Computed values

At the r²SCAN level, a (11-23) slab of intermetallic Hf4Ta3 [P6/mmm] (remark: perhaps lowered by a distortion) shows a surface energy γ of 1.95 J m⁻².
According to r²SCAN, Sr3Ca3Ti2Ge4O18 [P1] has a formation energy from the elements of -2.79 eV per atom.
According to r2SCAN+rVV10, AgAu(OH)2 [C2] has a density of 7.95 g/cm3, an energy above the convex hull of competing phases of 101 meV per atom and a cohesion energy of 3.42 eV per atom.
At the r²SCAN level, hafnium vanadium iron carbide (Hf2V3FeC2) [P4mm] shows a maximum local moment m_max of 2.09 μB, a magnetization of 0.00 T and a spin polarization ratio at the Fermi energy (absolute value) of 0.00 %.
At the HSE level, magnesium osmium oxide (Mg2Os2O7) [I4_122] shows a calculated band gap of 1.80 eV.
At the r2SCAN+U+rVV10 level, CuCoO3 [P-1] shows a K0 of 195 GPa.
At the r²SCAN level, a (130) slab of zirconium titanium oxide (Zr2TiO6) [Fddd] shows a surface energy γ of 0.91 J m⁻².
According to r²SCAN, Nb3Mn3ZnSi2 [P-62m] has a density of 6.98 g/cm3, an energy above the convex hull of competing phases of 45 meV per atom, a cohesion energy of 4.84 eV per atom and a density of states at the Fermi energy of 0.37 per eV per atom.
According to r²SCAN, a (20-1) slab of lutetium tantalum manganese carbide (Lu2TaMnC3) [Cm] has a surface energy γ of 2.22 J m⁻².
At the r²SCAN level, gallium molybdenum oxide (GaMo3O6) [R-3] shows a maximum local moment m_max of 0.47 μB, a magnetization of 0.00 T and an energy of the lowest non-ferromagnetic order relative to the ferromagnetic state of -30 meV per magnetic atom.
According to r2SCAN+rVV10, RhVS4 [Pnma] has a maximum local moment m_max of 1.66 μB, a magnetization of 0.23 T and an energy of the lowest non-ferromagnetic order relative to the ferromagnetic state of 6 meV per magnetic atom.
According to r²SCAN, CaLa2Fe3Ru3Si6 [I-4m2] has a density of 6.21 g/cm3, an energy above the convex hull of competing phases of 52 meV per atom, a cohesion energy of 5.36 eV per atom and a density of states at the Fermi energy of 0.44 per eV per atom.
According to r2SCAN+U, indium zirconium ruthenium oxide (InZrRuO6) [P312] has a formation energy from the elements of -2.08 eV per atom.
At the r²SCAN level, the (310) surface of Ti4MnC5 [I4/m] shows a surface energy γ of 1.74 J m⁻².
At the r²SCAN level, Zr3O2 [Amm2] (no spin) shows a formation energy from the elements of -2.32 eV per atom.
At the a learned potential, on a structure that the potential relaxed and DFT didn't level, P3N5 [P21/c] shows a volume of the MLFF-optimized structure without DFT optimization of 10.95 Å³ per atom, a formation energy from a machine-learning potential on its own relaxed structure without DFT relaxation of -0.279 eV per atom and a MLIP energy above competing phases (MLIP-relaxed structure, no DFT relaxation) of 38 meV per atom. As measured, P3N5 (Imm2) has a volume of 9.25 Å³/atom (diffraction). As measured, P3N5 (phase not stated) has a formation enthalpy of -70.4 kcal/mol (from red P).
According to r²SCAN, Ga7C [P21/c] has a volume per atom of 18.8 Å³ per atom.
According to r2SCAN+rVV10, Sr2Y2CP2 [I4/mmm] has a density of 4.10 g/cm3, an energy above the convex hull of competing phases of 55 meV per atom, a cohesion energy of 5.00 eV per atom and a density of states at the Fermi energy of 0.04 per eV per atom.
According to r²SCAN, Gd2Ge2O7 [P1] (remark: the magnetic order is undecided) has a maximum local moment m_max of 6.88 μB, a magnetization of 0.00 T and an energy of the lowest non-ferromagnetic order relative to the ferromagnetic state of -1 meV per magnetic atom.
At the derived from the RPA on the spins' coupling (on r2SCAN+U's orbitals) level, Sr3Co2O5Br2 [Cmce] shows a RPA stabilization energy of the lowest antiferro- or ferrimagnetic order over FM of 247 meV per magnetic atom.
At the r2SCANh level, SrFe4V2O12 [R3m] shows a calculated minimum direct band gap of 2.82 eV, a density of 4.22 g/cm3 and an energy above the convex hull of competing phases of 48 meV per atom.
At the r2SCAN+rVV10 level, Na2SnTe2S [Cmc21] shows a formation energy from the elements of -0.76 eV per atom.
According to r²SCAN, niobium chromium carbide (Nb2Cr4C3) [P4mm] has a volume per atom of 11.8 Å³ per atom.
At the r²SCAN level, lanthanum iron nitride (LaFeN2) [I-42d] shows a volume per atom of 14.3 Å³ per atom.